{"formula": "Si3GeO8", "sg": "Pmm2", "xc": "HSE", "calculated smallest direct gap [eV]": 5.575}
{"formula": "MgAl2HfO6", "sg": "Pmma, #51", "case": "Pmma configuration, 33% heteroatomic pairs", "xc": "GGA-PBEsol", "remark": "doubtful: it includes the strain energy of another functional's geometry", "formation energy [eV per atom]": -3.11}
{"formula": "CoNiCuAl3", "sg": "Cmcm, #63", "xc": "PET-OMAD-S (machine-learned potential)", "volume [Å³ per atom]": 12.2}
{"formula": "CdNi2Br6", "case": "2D slab, uniaxially strained in-plane by +2%, normal to a shortest lattice vector", "xc": "PBE+U", "calculated band gap [eV]": 2.33}
{"formula": "NaCuSe", "sg": "P4/nmm, #129", "case": "under biaxial strain of +1.6% in the (110) plane", "xc": "PET-MAD-S 1.6+D3(BJ) (machine-learned potential)", "remark": "without LO-TO splitting", "highest zone-center phonon frequency [cm⁻¹]": 207}
{"formula": "hexagonal Na3Sb", "sg": "P63/mmc", "case": "+2% uniaxial strain along [1-100]", "xc": "GGA-PBEsol", "energy relative to the unstrained cell [meV/atom]": 0.859, "uniaxial stress, positive in tension [GPa]": 0.697}
{"formula": "FeCo3", "sg": "P4/mmm, #123", "case": "+2% equibiaxial strain in (100), other strain components zero", "xc": "GGA-PBE", "remark": "doubtful", "energy relative to the unstrained cell [meV/atom]": 11.55}
{"formula": "wurtzite gallium phosphide", "sg": "P63mc, #186", "xc": "B3LYP", "calculated band gap [eV]": 2.58, "experiment": "GaP (P63mc): band gap 2.19 eV (nanostructure, film, 10 K, photoluminescence excitation)"}
{"formula": "Na4Br3Cl", "sg": "Pm-3m, #221", "xc": "rev-vdW-DF2", "mean electron effective mass [electron masses]": 0.33}
{"formula": "Pb2STe", "sg": "R-3m", "case": "+1% biaxial strain in the (11-20) plane", "xc": "optB88-vdW", "energy relative to the unstrained cell [meV/atom]": 1.589, "mean in-plane stress, positive in tension [GPa]": 0.778}
{"formula": "Si3C2Ge", "sg": "P3m1, #156", "xc": "MS2", "calculated band gap [eV]": 0.00}
{"formula": "tetragonal pentatantalum trisilicide", "case": "under biaxial strain of -1% in the (110) plane", "xc": "GGA-PBE", "lattice constant a [Å]": 6.545, "lattice constant c [Å]": 11.81, "density [g/cm³]": 12.98, "mean distance to the nearest neighbour [Å]": 2.559, "shortest distance from Ta to its first shell of neighbours [Å]": 2.554, "longest distance from Ta to its first shell of neighbours [Å]": 3.194, "experiment": "unstrained Ta5Si3 (I4/mcm): density 13.06 g/cm³ (X-ray); unstrained Ta5Si3 (T2, tetragonal, I4/mcm): a = 6.516 Å"}
{"formula": "TiW2NbCo8", "sg": "R3m", "xc": "MACE-MPA-0 (machine-learned potential)", "elastic constant C44 [GPa]": 86.66}
{"formula": "AlB2-type hafnium diboride", "sg": "P6/mmm, #191", "case": "-0.8% axial strain in the [0001] direction", "xc": "LDA (VWN)", "density of states within about 0.2 eV of the Fermi level [states/eV per atom]": 0.102}
{"formula": "CoCuIn2", "sg": "P4/mmm, #123", "xc": "SevenNet-0 (machine-learned potential)", "remark": "not the ground state; doubtful: it relaxed to a cell whose proportions differ from the given one's by over 8%", "lowest optical phonon at the zone centre (negative if imaginary) [cm⁻¹]": 84.08}
{"formula": "CdSnPbCl6", "sg": "P312, #149", "xc": "GGA-PBE", "mean electron effective mass [electron masses]": 0.38}